Within harmonic transition-state theory on RPBE//rev-vdW-DF2, the formation of C* and OH* from CH* and O* on the Mo(321) facet is found to have a log10 k_fwd (s⁻¹ per site, unit coverages) at 200 °C of 1.0, a log10 k_fwd (s⁻¹ per site, unit coverages) at 300 °C of 3.1, a log10 k_fwd (s⁻¹ per site, unit coverages) at 400 °C of 4.6 and a base-10 logarithm of the per-site reverse rate constant in s⁻¹ at 300 °C and unit coverages of 7.3.

A Ga atom (bonded to 5 O; 3.21 Å from the defect) at an O vacancy holding one H (charge +1; as H on metal; the missing O was bonded to 2 In and 2 Ga; nearest metals Ga at 1.8 Å, Ga at 2.0 Å, In at 2.3 Å, In at 2.4 Å and Ga at 3.4 Å) in In-Ga-Zn oxide (amorphous, 4:1:1 metal atomic ratio) was studied in LAK on r²SCAN geometries (remark: such values missed their lab check; a learned potential made the glass), where its C_Q(⁷¹Ga) equals 26.0 MHz.

A gain peak (mostly the antisymmetric deformation of CH3 bonded to C) in the infrared difference spectrum (after less before, reacting groups only, field normal to the surface, 20 cm-1 line width) of the step AsH2C(CH3)3(g) → AsHC(CH3)3* + H* (at two bonded surface atoms (bare Al and bare As)) on clean AlAs(110) (1.4 nm² cell) was studied in r²SCAN+rVV10 (remark: not checked against measurements; the product may have lower forms), where its ΔIIR gained per cell (equal-height single line) equals 4.0 km/mol.

Within rev-vdW-DF2, Ru(CH2CHCHCH2)(PhEt) adsorbed on Ru(10-11) (PhEt: ethylbenzene) (remark: this method missed its lab check) is found to have an adsorption energy, with more negative values meaning stronger binding of -5.04 eV and a formation energy relative to Ru(s), CH₄(g) and H₂(g) of 8.04 eV.

Within r²SCAN+rVV10, single Au adatom on suspended graphene with a 555-777 divacancy (3 pentagons, 3 heptagons) (as adsorbed) is found to have an Au Bader charge of 0.02 e, an atomic moment of gold by Hirshfeld analysis of 0.00 μB, a N↑ − N↓ of 0 μB and a r_min(Au–C) of 2.08 Å.

Pca2₁ Hf₀.₅Zr₀.₅O₂ with 6.25% Gd on cation sites, compensated by vacancies on 1.56% of O sites (in-plane cell vectors of the polar phase's (111) plane scaled by +2% biaxial strain, own orientation of lowest energy, one special quasi-random Hf₁₅Zr₁₅Gd₂O₆₃ cell) was studied in HSE06 on r²SCAN+rVV10 geometries (remark: not checked against measurements), where its film energy relative to the polar orthorhombic phase (Pca2_1) film equals 0.0 meV per formula unit.

Within DFT (r2SCAN), CaRh₂Si₂ (No. 139) is found to have a length of lattice vector a of 4.073 Å and a lattice parameter c of 10.007 Å. Measurements on it find a = 4.069, c = 9.984 Å (293 K, powder XRD).

Within rev-vdW-DF2, CH₂CH(ads) → CH₂C(ads) + H(ads) on the Rh(211) surface is found to have a breaking C-H bond distance at the TS of 1.49 Å, an absolute value of the transition-state imaginary frequency, frozen slab of 671 cm^-1, a net Bader charge on the adsorbate in the activated complex of -0.38 e and a ZPE correction to the forward barrier of -0.20 eV.

the reaction CH2* → CH* + H* on Si-terminated C49-TiSi2(021) (axes a < c < b) was studied in harmonic transition-state theory on rev-vdW-DF2 (remark: this method missed its lab check on barriers), where its base-10 logarithm of the forward reaction rate constant in s⁻¹ at 200 °C equals 6.2, its base-10 logarithm of the forward reaction rate constant in s⁻¹ at 300 °C equals 7.3, its base-10 logarithm of the forward reaction rate constant in s⁻¹ at 400 °C equals 8.2 and its base-10 logarithm of the per-site reverse rate constant in s⁻¹ at 300 °C and unit coverages equals 3.6.

Within DFT (LDA), antipolar Hf₀.₅Zr₀.₅O₂ (orthorhombic, Pbca, No. 61) with cation-site occupancies of 6.25% Gd and 3.12% Ge and a compensating O-site vacancy fraction of 1.56% (zero stress, one Zr₁₅Hf₁₄Gd₂GeO₆₃ special quasirandom structure (SQS)) (remark: not checked against measurements) is found to have a relative energy with respect to the ferroelectric Pca2_1 phase of -9.0 meV per formula unit.

A surface Si atom (bonded to Si and Ge, and to 2 O of the adsorbate; 1.3 Å below the adsorbate-free surface's top heavy atom) beside reacted H2O2 (split into O (on Si), OH (on Si) and H2O (with OH from the slab, with no bond to the surface)) on (100) surface of Si₀.₅Ge₀.₅ with each dimer capped by OH at silicon and H at germanium, the groups alternating sides along the row (adsorbate coverage of 0.82 per nm²) was studied in r²SCAN on r²SCAN+rVV10 geometries (remark: one random arrangement of the alloy; other products may be lower), where its ground-state Bader charge of Si equals 1.74 e and its Bader charge on Si in the core-hole state, including the charge of the hole equals 1.15 e.

Within DD-RSH-CAM, a substitutional Ca impurity (Ca_{C}) in cubic diamond (carbon) is found to have a maximum stable charge state of 2 e and a q_min (lowest stable charge state) of -2 e.

the gas-phase electron-impact dissociative ionization MoFCl₂ + e⁻ → F⁺ + MoCl₂ + 2e⁻ was studied in B2GP-PLYP-D3(BJ)//ωB97X-D3(BJ) (remark: not checked against measurements), where its thermodynamic threshold (T = 0 K) equals 22.59 eV.

Within scalar-relativistic ωB97M-V, an isolated pair of neutral Na and Ta atoms (lowest electronic state found, relative to the separate atoms) (remark: not checked against measurements; lacks spin-orbit coupling, which matters here) is found to have an energy relative to the separated atoms at R = 2.6 Å of -0.279 eV.

Within RPBE//r²SCAN+rVV10, the reaction BH2* → BH* + H* (decomposition of an adsorbed fragment; the group's H moves to a surface C atom that is two bonds from its site) at two neighbouring atoms of a step's edge (C-BH2 and bare C) on 4H-polytype SiC, (0001) surface with bilayer steps, remaining dangling bonds terminated by H (slab model with a 2.62 nm² lateral cell) (remark: not checked against measurements; other bonds change too) is found to have a net energy change on reaction, ΔE of -0.66 eV.

Within harmonic transition-state theory on RPBE//rev-vdW-DF2, the reaction MoF* → Mo* + F* on Si-terminated tetragonal MoSi2(112) is found to have a base-10 logarithm of the forward reaction rate constant in s⁻¹ at 200 °C of 4.7, a base-10 logarithm of the forward reaction rate constant in s⁻¹ at 300 °C of 6.0, a base-10 logarithm of the forward reaction rate constant in s⁻¹ at 400 °C of 6.9 and a base-10 logarithm of the per-site reverse rate constant in s⁻¹ at 300 °C and unit coverages of 7.3.

Vanadium (V, which isn't a vacancy) on Si's site in β-Si3N4 (P63/m) (net spin 2 μB at charge -1 and 3 μB at charge -2) was studied in DD-r²SCAN (remark: such values missed their lab check), where its emission bandwidth at 0 K for hole capture by a center of charge -2 equals 0.60 eV.

Within DFT (r2SCAN), a Ga atom (bonded to 4 O; 2.37 Å from the defect) at interstitial H (charge -1; as a hydroxyl; nearest metals Ga at 2.4 Å, Zn at 2.5 Å, In at 2.6 Å, Zn at 2.7 Å and Ga at 3.1 Å) in In-Ga-Zn oxide (amorphous, 2:1:1 metal atomic ratio) (remark: such values missed their lab check; a learned potential made the glass; metals trap two of the electrons, and in HSE06 such forms are almost never as stable as charge +1; includes a lasting rearrangement of the glass) is found to have a C_Q(⁷¹Ga) of -15.3 MHz and an EFG asymmetry parameter η of 0.47.

Within r²SCAN + a Boltzmann size-effect model, HfCo₂Si₂ (No. 139) ((110)-oriented single crystal, current in the (110) plane at 90° to [1-10], completely diffuse boundary scattering at the surfaces) (remark: not checked against measurements; its bulk resistivity comes from a calculation that missed its lab check) is found to have a film resistivity ρ at t = 5 nm, T = 295 K of 13.9 μΩ-cm, a film resistivity ρ at t = 10 nm, T = 295 K of 10.8 μΩ-cm and a film resistivity ρ at t = 20 nm, T = 295 K of 9.13 μΩ-cm.

Mg replacing In (Mg_{In}) in cubic indium(III) phosphide (No. 216) (charge state -1) was studied in HSE06 (partly with r²SCAN force constants) + T-matrix (remark: not checked against measurements; the defect's scattering is probably a little low; a weak resonance can come from the cell's size; the change in the bonds probably reaches beyond the atoms calculated), where its resonance frequency for phonon scattering equals 3.1 THz.

ZrIr (No. 63) (Fuchs–Sondheimer p = 0, no grain-boundary scattering, averaged over orientations) was studied in r²SCAN + SOC + a Boltzmann size-effect model (remark: not checked against measurements; its bulk resistivity comes from a calculation that missed its lab check), where its film resistivity ρ at t = 5 nm, T = 295 K equals 58.2 μΩ-cm, its film resistivity ρ at t = 10 nm, T = 295 K equals 43.3 μΩ-cm, its film resistivity ρ at t = 20 nm, T = 295 K equals 35.1 μΩ-cm and its film resistivity ρ at t = 50 nm, T = 295 K equals 30.2 μΩ-cm.

An O atom (bonded to 3 Ga; 2.84 Å from the defect) at an O vacancy holding one H (charge -1; as H on metal; the missing O was bonded to 3 Ga; nearest metals Ga at 1.6 Å, In at 1.8 Å, Ga at 2.1 Å, Ga at 3.1 Å and Ga at 3.4 Å) in amorphous InGaO_x (In/Ga = 1/5) was studied in DFT (r2SCAN) (remark: not checked against measurements; a learned potential made the glass; metals trap two of the electrons, and in HSE06 such forms are almost never as stable as charge +1; without the cell's charged background, about 0.2 eV higher per unit of positive charge; with the core hole its sign may differ), where its initial-state contribution to the O 1s binding energy shift from the average over O atoms in the defect-free film equals 0.67 eV and its O 1s BE shift (initial state only, same atom, defective minus pristine) equals 0.42 eV.

monoclinic P21/c ZrO₂ doped with 12.5% Ge on the cation sites (zero stress, one Zr₂₈Ge₄O₆₄ special quasirandom structure (SQS)) was studied in hybrid DFT (HSE06) (remark: not checked against measurements; the monoclinic phase is strongly distorted), where its shortest pseudocubic lattice parameter equals 5.107 Å, its bpc (apc ≤ bpc ≤ cpc) equals 5.112 Å and its maximum pseudocubic lattice parameter equals 5.358 Å.

Vacancy-mediated Cu diffusion in nickel monoaluminide (NiAl) (No. 221) (replacing aluminum, paired with a vacancy on the Al sublattice, rich limits from elemental solids or vacancy formation energy falling to zero, secondary compounds ignored) was studied in DFT (r2SCAN) (remark: this method missed its lab check; diffusion in real samples may be far faster), where its Ni-rich activation energy for diffusion via equilibrium vacancies equals 3.30 eV and its Al-rich activation energy for diffusion via equilibrium vacancies equals 4.36 eV.

an adlayer of Cp on N/Ti-terminated TiN(100) (1.07 nm² cell) was studied in optB88-vdW//rev-vdW-DF2 (remark: not checked against measurements; a forced packing, past saturation), where its E_form per adsorbate (mean, 4.7 nm⁻², reference states CH₄(g), H₂(g)) equals 5.61 eV and its E_form per adsorbate (mean, 5.6 nm⁻², reference states CH₄(g), H₂(g)) equals 6.06 eV.

An In atom (bonded to 5 O; 3.99 Å from the defect) at interstitial H (charge +1; as a hydroxyl; nearest metals In at 2.7 Å, In at 2.7 Å, In at 2.7 Å, In at 2.8 Å and In at 2.9 Å) in amorphous In2O3 was studied in DFT (r2SCAN) (remark: not checked against measurements; a learned potential made the glass; without the cell's charged background, about 0.2 eV higher per unit of positive charge; with the core hole its sign may differ), where its initial-state contribution to the In 1s binding energy shift from the average over In atoms in the defect-free film equals -0.19 eV and its In 1s BE shift (initial state only, same atom, defective minus pristine) equals 0.02 eV.

A C atom (in C4H10N; bonded to 3 H and C; one of 2 alike) of reacted SiH2(NEt2)2 (split into C4H12NSi (on O) and C4H10N (on Si)) on dried a-SiO₂ with strained, exposed Si atoms and 1.4 free OH groups per nm² (adsorbate coverage of 0.69 per nm²) was studied in HSE06 ΔSCF on r²SCAN+rVV10 geometries (remark: its lab check passed, but had no case like this; one small patch, and a learned potential made the glass; the surface is metastable, as it has a lower form; other products may be lower), where its C 1s XPS peak position on a binding-energy scale zeroed at the adsorbate-free surface's vacuum level and calibrated with one measured line equals 290.25 eV.

CoH(PF₃)₄ on the mixed cobalt/silicon-terminated CoSi (100) surface was studied in RPBE//rev-vdW-DF2 (remark: the same calculation in rev-vdW-DF2 missed its lab check), where its adsorption energy, with more negative values meaning stronger binding equals 0.58 eV and its formation energy relative to Co(s), HF(g), PH₃(g) and H₂(g) equals -4.91 eV.

Within transition-state theory on r²SCAN+rVV10 with PBEsol's prefactor, a single Ru adatom on Cu(111) covered by one pseudomorphic Co layer (remark: not checked against measurements; the search for paths was incomplete; the added element's arrangement is assumed; only a scale, as the barrier is under 3 kT) is found to have a hop frequency per pathway in the easiest direction at 25 °C of 3.8e+11 s⁻¹, a hop frequency per pathway in the easiest direction at 100 °C of 5.4e+11 s⁻¹, a hop frequency per pathway in the easiest direction at 250 °C of 8e+11 s⁻¹ and a hop frequency per pathway in the easiest direction at 400 °C of 1e+12 s⁻¹.

Within r²SCAN + Boltzmann transport with a constant mean free path, SrMg2Pd (Cmcm) (r2SCAN structure, axes a < c < b) (remark: this method missed its lab check; a component's sign depends on the scattering that is assumed; the bands' parts of the mean Hall coefficient nearly cancel, so unequal scattering could change even its sign; so anisotropic that a polycrystal's value can lie far from the mean) is found to have an ordinary RH (B ∥ a, B → 0, 295 K) of -0.950 ×10⁻¹⁰ m³/C, a 295 K ordinary Hall coeff. (low field, B along b, − for electrons, + for holes) of -3.23 ×10⁻¹⁰ m³/C, a normal Hall coefficient at 295 K in a weak magnetic field parallel to c (negative for n-type conduction) of 0.041 ×10⁻¹⁰ m³/C and a directionally averaged low-field Hall coefficient R0 at T = 295 K of -1.38 ×10⁻¹⁰ m³/C.

Within LAK on r²SCAN geometries, an O atom (bonded to 1 In and 2 Zn; 2.85 Å from the defect) at an O vacancy holding two H (charge +2; as one H on metal and a hydroxyl; the missing O was bonded to 3 In; nearest metals In at 2.1 Å, In at 2.2 Å, In at 2.9 Å, Zn at 3.5 Å and In at 3.6 Å) in amorphous InZnO_x (In/Zn = 1/5) (remark: such values missed their lab check; a learned potential made the glass) is found to have a ¹⁷O quadrupolar coupling constant C_Q of 4.68 MHz.

the gas-phase reaction AuMe(SMe2) → AuMe + Me2S was studied in ωB97M(2)//PBE0-D3(BJ) (remark: this method missed its lab check), where its bond dissociation enthalpy (BDE) at 298 K equals 139.5 kJ/mol.